First-principles data

PbSe (Cmcm)
functional: GFN1-xTB (tight binding)
remark: doubtful: it relaxed to a cell whose proportions differ from the given one's by over 8%
energy relative to the rocksalt structure: -12.32 meV/atom

Pt5Ni3Ge2Si6 (Pm)
functional: PBE
shortest distance from Pt to its first shell of neighbours: 2.398 Å
longest distance from Pt to its first shell of neighbours: 2.959 Å

Mg$_{2}$FeGaO$_{5}$ (#46)
functional: r²SCAN
largest spin moment on one atom: 4.010 μB

copper diselenide (#205)
functional: PBEsol
volume: 18.4 Å³ per atom
measured: CuSe2 (Pnnm): volume = 20.40 Å³/atom (diffraction)

Co2ZrSi2 (I4/mmm), +2% biaxial strain in the (001) plane
functional: PBE
density of states within about 0.2 eV of the Fermi level: 0.640 states/eV per atom
energy relative to the unstrained cell: 10.32 meV/atom
mean in-plane stress, positive in tension: 5.869 GPa

h-boron nitride (#194), uniaxial strain ε = -1% along [11$\bar{2}$0]
functional: GW (G0W0@PBEsol)
theoretical smallest direct gap: 5.155 eV
measured: BN (hexagonal (h-BN), P63/mmc): smallest direct gap = 6.4 eV (film, 300 K, photocurrent spectroscopy)

GeY2Sb2Te7 (P3m1), on the lattice of GeBi2Sb2Te7
functional: LDA
hole mass (harmonic mean over directions): 0.375 m_e

auricupride (AuCu$_{3}$)
functional: PBE
volume: 13.5 Å³ per atom
measured: volume = 13.08 Å³/atom (diffraction)

Ga$_{2}$TeSe (#187), P$\bar{6}$m2 ordering, 5% unlike pairs
functional: PBE+D4
remark: doubtful: it includes the strain energy of another functional's geometry
energy relative to the P-6m2 order with 30% unlike pairs: -0.836 meV/atom

Sn$_{5}$Cd$_{3}$O$_{8}$ (#8), (001) biaxial strain, ε$_{∥}$ = +2.4%, ε$_{⊥}$ = 0
functional: rVV10
energy relative to the unstrained cell: 8.294 meV/atom
mean in-plane stress, positive in tension: 2.847 GPa

HfZr$_{2}$N$_{3}$ (#71), -1% (100) biaxial strain
functional: r²SCAN
density of states within about 0.2 eV of the Fermi level: 0.310 states/eV per atom
energy relative to the unstrained cell: 4.106 meV/atom
mean in-plane stress, positive in tension: -5.618 GPa

antiperovskite Fe$_{3}$GaC, FM spin arrangement
functional: r²SCAN
density of states within about 0.4 eV of the Fermi level: 0.717 states/eV per atom
spin polarisation near the Fermi level: -30.01 %
largest spin moment on one atom: 1.951 μB

Sr$_{2}$ScNbO$_{6}$ (#123)
functional: PBEsol
volume: 13.2 Å³ per atom

Ta$_{2}$SSe$_{3}$ (#8)
functional: PBE+D3(BJ)
theoretical band gap: 0.00 eV

Y$_{3}$Hf$_{3}$CoHg$_{2}$ (#38), uniaxial strain ε = -0.8% along [010]
functional: PBEsol
longest distance from Co to its first shell of neighbours: 2.946 Å
mean transverse strain: 0.282 %

InSbOF$_{5}$ (#12), +4.5% shear deformation between [001] and [010]
functional: SevenNet-0 (machine-learned potential)
energy relative to the unstrained cell: 1.118 meV/atom
shear stress: 0.545 GPa

alpha-sodium disulfide, -3% [1$\bar{1}$00] uniaxial strain, lateral dimensions fixed
functional: PBE+D4
hole mass (harmonic mean over directions): 1.034 m_e

barium aluminum tantalate (#123)
functional: PBE
volume: 13.2 Å³ per atom

vanadium(II) fluoride (#136), +1% (001) biaxial strain
functional: WC
hole mass (harmonic mean over directions): 3.067 m_e
largest spin moment on one atom: 2.222 μB
energy relative to the unstrained cell: 1.005 meV/atom
mean in-plane stress, positive in tension: 1.386 GPa

cubic SrTiO3 (Pm-3m)
functional: LDA (VWN)
theoretical smallest direct gap: 2.136 eV
measured: smallest direct gap = 3.75 eV (cubic perovskite, Γ-Γ)

MgZnSSe (#156)
functional: MACE-MPA-0 (machine-learned potential)
formation energy: -1.00 eV per atom

Au (Fm-3m)
functional: PBE
density of states within about 0.2 eV of the Fermi level: 0.294 states/eV per atom
mean Fermi velocity: 13.23 10⁵ m/s

W2Mo3 (C2/m)
functional: r²SCAN
volume: 15.8 Å³ per atom

YSc$_{4}$In$_{2}$N$_{7}$ (#8), +3.6% [010] uniaxial strain, lateral dimensions fixed
functional: MACE-MPA-0+D3(BJ) (machine-learned potential)
energy relative to the unstrained cell: 17.49 meV/atom
uniaxial stress, positive in tension: 12.37 GPa

wurtzite lithium bromide
functional: PBEsol
shear modulus (Hill average): 5.99 GPa
Young's modulus (Hill average): 16.40 GPa
energy relative to the rocksalt structure: 15.24 meV/atom
Poisson's ratio (Hill average): 0.370
longitudinal speed of sound in a polycrystal: 3.136 km/s
measured: LiBr (Fm-3m): longitudinal speed of sound = 3.621 km/s (isotropic speed); LiBr (NaCl structure, Fm-3m): shear modulus = 15.02 GPa (polycrystal, 298 K, Voigt-Reuss-Hill average of single-crystal constants, from single-crystal elastic constants), Young's modulus = 37.67 GPa (polycrystal, 298 K, Voigt-Reuss-Hill average of single-crystal constants, from single-crystal elastic constants); LiBr (rock salt, Fm-3m): Poisson's ratio = 0.253 (295 K, Hill average of single-crystal elastic constants, ultrasonic pulse)

Cu$_{2}$GaAlO$_{4}$ (#7)
functional: PBEsol
theoretical smallest direct gap: 0.339 eV

Li$_{2}$ScNbRh$_{4}$ (#166)
functional: PBE
density of states within about 0.2 eV of the Fermi level: 0.494 states/eV per atom

Ti$_{4}$Nb$_{2}$C$_{3}$N$_{3}$ (#6), +1.6% (001) biaxial strain
functional: PW91
density of states within about 0.4 eV of the Fermi level: 0.345 states/eV per atom

InGa$_{2}$AlAs$_{4}$ (#8), uniaxial strain ε = +0.75% along [001]
functional: TASK
mean electron effective mass: 0.11 electron masses

m-zirconia
functional: PBE
energy relative to the Pca21 structure: -25.17 meV/atom

YHF (#216), under an applied pressure of 4 GPa
functional: LDA
remark: doubtful
lowest optical phonon at the zone centre (negative if imaginary): 349.4 cm⁻¹

YPd$_{3}$N$_{2}$I$_{2}$ (#9)
functional: PBE
formation energy: -0.18 eV per atom